DFT results

Within r²SCAN, Al4Cr3Fe (space group P4/mmm) (remark: not the ground state) is found to have a DOS within ~0.2 eV of E_F of 0.501 states/eV per atom, a spin polarisation in the vicinity of the Fermi level of -63.22 % and a maximum atom-resolved spin moment of 2.549 μB.
Measurements on unstrained SrO (NaCl type, Fm-3m) find a smallest direct gap of 5.79 eV (single crystal, 2 K, direct gap at X point). rocksalt strontium monoxide ((110) biaxial strain, ε_∥ = +3%, ε_⊥ = 0) was studied in HSE, where its calculated min. direct gap equals 4.883 eV, its m_h* (harmonic average over directions) equals 0.942 m_0, its strain energy per atom equals 20.59 meV/atom and its ⟨σ_∥⟩ (tension positive) equals 6.069 GPa.
Within r²SCAN, CsEuTe2 (space group P63/mmc) (+2.4% uniaxial strain along [0001], other dimensions held) is found to have a DOS within ~0.2 eV of E_F of 0.842 states/eV per atom, a spin polarisation in the vicinity of the Fermi level of 75.48 %, a maximum atom-resolved spin moment of 6.290 μB, a strain energy per atom of 2.777 meV/atom and a σ (uniaxial, tension positive) of 0.937 GPa.
Within PBEsol+DMFT, Hf2FeIr3 (space group Cmmm) is found to have a largest long-lived d-shell local moment in the paramagnetic state of 2.307 μB and a maximum equal-time d-shell moment of 2.595 μB.
Within WC, CuKSe (space group P4/nmm) (remark: doubtful) is found to have a m_h* (harmonic average over directions) of 0.308 m_0.
Within OFR2, VCu3 (space group Fm-3m) is found to have a calculated band gap of 0.00 eV.
As measured, ZnSnO3 (R-3) has a band gap of 3.7 eV (powder, optical absorption). Within revTPSS, zinc tin trioxide (space group I4/mcm) is found to have a calculated band gap of 0.67 eV.
Experimentally, unstrained SnO (P4/nmm) has a smallest direct gap of 2.27 eV. tin(II) oxide (space group I4/m) (-1.2% (100) biaxial strain) was studied in HSE, where its calculated min. direct gap equals 1.657 eV.
Within r²SCAN, Al3AsN2 (space group Cmc21) ((001) biaxial strain, ε_∥ = +2.25%, ε_⊥ = 0) (remark: doubtful) is found to have a m_h* (harmonic average over directions) of 1.036 m_0.
Within HSE, COV2 (space group P63/mmc) is found to have a lowest optical-branch frequency at the BZ center (negative for an imaginary mode) of 88.09 cm⁻¹.
AuCaLaSSe2 (space group Cmcm) (at a pressure of 8 GPa) was studied in GGA-PBEsol, where its m_h* (harmonic average over directions) equals 0.480 m_0.
Within mBEEF, Al2GaIn2Sb5 (space group I-4m2) is found to have a m_h* (harmonic average over directions) of 0.097 m_0.
NbVB6 (space group Cm) (on the lattice of MnVB6) was studied in r²SCAN, where its average nearest-neighbor distance equals 1.816 Å and its average distance from the Nb site to its 12 nearest neighbors equals 2.273 Å.
AuK3Na2O2Te (space group P-4m2) (+2% (001) biaxial strain) was studied in HSE, where its length of lattice vector a equals 5.238 Å, its lattice parameter c equals 9.135 Å, its calculated density equals 3.445 g/cm3, its average nearest-neighbor distance equals 2.501 Å, its minimum first-shell distance around O equals 1.993 Å and its longest O bond length in the first coordination shell equals 1.993 Å.
Ir6NiPt (space group P4/nmm) was studied in GGA-PBEsol, where its net magnetic moment μ equals 0.08 μB per atom.
Mg3Al2S5Se (space group R3) was studied in HSE, where its calculated min. direct gap equals 3.808 eV.